crystal & space group & system & functional & remark & result & expt. \\
\hline
Y$_3$SiN$_4$Br & P$\bar{4}$3m & - & DFT-PBE & - & theoretical widest gap near the Fermi level 1.950 eV; theoretical gap between filled and empty levels 1.950 eV & - \\
layered hexagonal aluminium nitride & P6$_3$/mmc & - & DFT-HSE06 & - & theoretical widest gap near the Fermi level 4.796 eV; theoretical gap between filled and empty levels 4.796 eV & AlN (adamantine, P63mc): band gap = 6.2 eV (300 K) \\
ordered AlP$_{0.5}$Sb$_{0.5}$ & P$\bar{4}$m2 & Te-for-Sb substitution (TeSb), 1 in 8 & DFT-PBEsol & - & theoretical widest gap near the Fermi level 0.473 eV; theoretical gap between filled and empty levels 0.000 eV & - \\
Ga$_3$P$_2$As & Imm2 & neutral Ga vacancy defect (VGa) (next to 1 As and 3 P), 30-atom cell & DFT-PBE & - & theoretical widest gap near the Fermi level 1.378 eV; theoretical gap between filled and empty levels 0.000 eV & - \\
MoTe$_4$Br & P$\bar{1}$ & Sb-for-Te substitution (SbTe) (site 1 of 4), 1 in 16 & DFT-r2SCAN & - & theoretical widest gap near the Fermi level 0.745 eV; theoretical gap between filled and empty levels 0.000 eV & - \\
ZrO$_2$ (zirconium(IV) oxide) & P$\bar{3}$m1 & - & DFT (LDA) & - & theoretical widest gap near the Fermi level 3.815 eV; theoretical gap between filled and empty levels 3.815 eV & ZrO2 (phase not stated): band gap = 5.8 eV (gate oxide) \\
ordered Si$_{1.25}$Ge$_{1.75}$N$_4$ & P1 & - & DFT-r2SCAN & - & theoretical widest gap near the Fermi level 3.565 eV; theoretical gap between filled and empty levels 3.565 eV & - \\
ordered In$_{0.5}$Ga$_{0.25}$Al$_{0.25}$P & R3m & neutral Ga on the In site (site 2 of 2), 32-atom cell & DFT (LDA) & - & theoretical widest gap near the Fermi level 0.671 eV; theoretical gap between filled and empty levels 0.671 eV & undoped In0.5Ga0.25Al0.25P (alloy, F-43m): band gap = 2.25 eV (disordered alloy, at direct-indirect crossover composition) \\
InAlN2 & Cm & Cd substituting for Al (site 3 of 3), 16.7% Cd & DFT-HSE06 & - & theoretical widest gap near the Fermi level 1.001 eV; theoretical gap between filled and empty levels 0.075 eV; net spin moment of the cell 1 μB; largest spin moment on one atom 0.277 μB & Al0.5In0.5N (alloy, wurtzite, P63mc): optical gap = 2.56 eV (film, sputtered on sapphire, degenerate n-type 10^20-10^21 cm-3, Burstein-Moss shifted) \\
ordered Ge$_{0.5}$Sn$_{0.5}$O$_2$ & Cmmm & - & AM05 & - & theoretical widest gap near the Fermi level 1.073 eV; theoretical gap between filled and empty levels 1.073 eV & - \\
rutile titanium(IV) oxide & P4$_2$/mnm & neutral Ti vacancy defect (VTi), 24-atom cell & DFT-r2SCAN & - & theoretical widest gap near the Fermi level 1.592 eV; theoretical gap between filled and empty levels 0.553 eV & undoped TiO2 (rutile, P42/mnm): band gap = 3.0 eV (direct) \\
GeC$_3$O$_8$ & C2 & B-for-C substitution (BC) (site 2 of 2), 1 in 6 & B3LYP & - & theoretical widest gap near the Fermi level 5.249 eV; theoretical gap between filled and empty levels 0.966 eV; net spin moment of the cell 1 μB; largest spin moment on one atom 0.187 μB & - \\
β-HGaO$_2$ & - & Ge-for-Ga substitution (GeGa), 1 in 8 & DFT-r2SCAN & - & theoretical widest gap near the Fermi level 3.070 eV; theoretical gap between filled and empty levels 0.000 eV & HGaO2 (Pnma): band gap = 4.9 eV (nanostructure, UV-vis absorption) \\
CuAu-ordered Ga2PAs & P-4m2 & neutral P vacancy, 32-atom cell & AM05 & - & theoretical widest gap near the Fermi level 0.486 eV; theoretical gap between filled and empty levels 0.000 eV & undoped Ga2PAs (alloy, F-43m): band gap = 2.0 eV (300 K) \\
ordered Cd$_{0.2}$Zn$_{0.8}$Se & Cm & neutral Se vacancy defect (VSe) (site 4 of 5), 30-atom cell & PBE+D3(BJ) & - & theoretical widest gap near the Fermi level 1.036 eV; theoretical gap between filled and empty levels 1.036 eV & Cd0.2Zn0.8Se (alloy, zincblende, F-43m): band gap = 2.37 eV (film, 300 K, spectroscopic ellipsometry) \\
Ge5SiN8 & Pm & neutral Ge vacancy (site 3 of 5), 28-atom cell & DFT-PBEsol & - & theoretical widest gap near the Fermi level 1.669 eV; theoretical gap between filled and empty levels 0.000 eV & - \\
Ge$_3$BrI$_5$ & P3m1 & neutral Ge vacancy defect (VGe) (site 3 of 3), 36-atom cell & DFT (LDA) & doubtful: the moment doesn't fit the electron count, so bands are partly filled on this k-mesh & theoretical widest gap near the Fermi level 1.553 eV; theoretical gap between filled and empty levels 0.000 eV & - \\
MgLa$_4$OS$_6$ & P6$_3$mc & neutral antisite Mg on the La sublattice (MgLa) (10-fold site), 24-atom cell & DFT-r2SCAN & - & theoretical widest gap near the Fermi level 2.975 eV; theoretical gap between filled and empty levels 0.000 eV & - \\
ordered MoS$_{1.5}$Se$_{0.5}$ & P3m1 & F-for-S substitution (FS) (site 2 of 3), 1 in 12 & DFT-PBEsol & - & theoretical widest gap near the Fermi level 0.260 eV; theoretical gap between filled and empty levels 0.000 eV & MoS1.5Se0.5 (alloy, P63/mmc): optical gap = 1.79 eV (1 layer, photoluminescence) \\
Y$_2$CsCAs & P4mm & - & HSEsol & - & theoretical widest gap near the Fermi level 1.184 eV; theoretical gap between filled and empty levels 1.184 eV & - \\
CaS (calcium monosulfide) & R$\bar{3}$m & As-for-S substitution (AsS), under +1.2% of biaxial strain in the (111) plane, 1 in 16 & DFT-PBE & - & theoretical widest gap near the Fermi level 1.580 eV; theoretical gap between filled and empty levels 0.107 eV & undoped CaS (Fm-3m): band gap = 4.43 eV \\
InBi$_2$SbS$_2$Te$_4$ & - & Zr-for-Bi substitution (ZrBi) (site 2 of 2) in a sheet, 1 in 4 & DFT-PBE & doubtful: the moment doesn't fit the electron count, so bands are partly filled on this k-mesh & theoretical widest gap near the Fermi level 0.360 eV; theoretical gap between filled and empty levels 0.000 eV & - \\
Al$_2$In$_2$PAs$_3$ & R3m & - & PBEsol+D3(BJ) & - & theoretical widest gap near the Fermi level 0.735 eV; theoretical gap between filled and empty levels 0.735 eV & - \\
Zr3GeO8 & I-42m & - & PBEsol0 & - & theoretical widest gap near the Fermi level 6.391 eV; theoretical gap between filled and empty levels 6.391 eV & - \\
PbSi$_5$C$_6$ & P3m1 & neutral antisite Pb on the Si sublattice (PbSi) (site 5 of 5), 36-atom cell & HSEsol & - & theoretical widest gap near the Fermi level 1.005 eV; theoretical gap between filled and empty levels 1.005 eV & - \\
diamond cubic elemental silicon & Fd$\bar{3}$m & neutral O at an interstitial site (O$_{\mathrm{i}}$), 54-atom cell & HSE06@PBE & doubtful: the step to a band edge, which was taken from another method's bands, may not hold here & theoretical widest gap near the Fermi level 1.240 eV; theoretical gap between filled and empty levels 1.240 eV & undoped Si (diamond cubic, Fd-3m): band gap = 1.12 eV (300 K, absorptance spectroscopy with Tauc analysis) \\
sellaite (magnesium difluoride) & - & neutral Mg vacancy defect (VMg), under +1.5% of biaxial strain in the (001) plane, 24-atom cell & TPSS & - & theoretical widest gap near the Fermi level 7.546 eV; theoretical gap between filled and empty levels 0.000 eV & undoped MgF2 (P42/mnm): band gap = 12.2 eV \\
AsP & - & neutral antisite As on the P sublattice (AsP) (site 3 of 3) in a sheet, 36-atom cell & DFT-HSE06 & - & theoretical widest gap near the Fermi level 1.167 eV; theoretical gap between filled and empty levels 1.167 eV & - \\
AlInS$_3$ & R3c & - & DFT-PBEsol & - & theoretical widest gap near the Fermi level 1.310 eV; theoretical gap between filled and empty levels 1.310 eV & - \\
Al$_4$PAs$_2$Sb & P$\bar{4}$2m & - & HSE06@PBE & - & theoretical widest gap near the Fermi level 1.271 eV; theoretical gap between filled and empty levels 1.271 eV & - \\
antifluorite dicalcium germanide & - & neutral Ca self-interstitial (Ca$_{\mathrm{i}}$), 48-atom cell & DFT-HSE06 & doubtful & theoretical widest gap near the Fermi level 0.484 eV & - \\
cubic perovskite caesium cadmium fluoride & Pm$\bar{3}$m & O-for-F substitution (OF), 16.7% O & SCAN & - & theoretical widest gap near the Fermi level 2.968 eV; theoretical gap between filled and empty levels 0.000 eV & - \\